## CaCu5-type LaCo5
r²SCAN results
bulk modulus B0: 125 GPa
expt.: bulk modulus = 104 GPa (hexagonal CaCu5-type, powder, 300 K, angle-dispersive synchrotron x-ray diffraction in diamond anvil cell)

## Be13C5N2 [P-3m1]
r²SCAN results
bulk modulus B0: 197 GPa

## barium molybdenum oxide Ba2MoO4 [I4/mmm]
r²SCAN results
bulk modulus B0: 125 GPa

## calcium nickel oxide CaNi4O6 [Cmcm]
r2SCAN+U results
bulk modulus B0: 170 GPa

## α-manganese monotelluride
r²SCAN results
bulk modulus B0: 54 GPa
expt.: bulk modulus = 54 GPa

## Y2Be2SiO7 [P-42_1m]
r²SCAN results
bulk modulus B0: 172 GPa

## Pt2CuAl [I4/mmm]
r²SCAN results
bulk modulus B0: 217 GPa

## lutetium copper oxide Lu2CuO4 [I4/mmm]
r2SCAN+U results
bulk modulus B0: 171 GPa

## hafnium zirconium iron carbide Hf25Zr6FeC32 [Pm-3m]
r²SCAN results
bulk modulus B0: 238 GPa

## molybdenum manganese carbide MoMn3C2 [P-3m1]
r²SCAN results
bulk modulus B0: 113 GPa

## yttrium hafnium nitride Y3HfN4 [Cmmm]
r²SCAN results
bulk modulus B0: 196 GPa

## niobium sulfide Nb2S [P4/nmm]
r²SCAN results
bulk modulus B0: 76 GPa